Task: estimate the revTPSS result for gamma-silicon nitride in Fd-3m.
Answer: atomic volume 8.3 Å^3/atom
In experiments on Si3N4 (P63/m), the volume is 10.40 Å³/atom (295 K, diffraction).

Q: What does MS1 give for NaCl-type indium arsenide (pressurized to 3 GPa)?
A: The atomic volume is 22.0 Å^3/atom.
When InAs (F-43m) at ambient pressure is measured, the volume is 27.79 Å³/atom (diffraction).

Task: estimate the HSE result for RbKC2O2 in Cmcm (-1.5% [010] uniaxial strain).
Answer: atomic volume 17.7 Å^3/atom

Task: estimate the GGA-PBEsol result for B2SbAs in Cm (+2% uniaxial strain along [100]).
Answer: atomic volume 15.9 Å^3/atom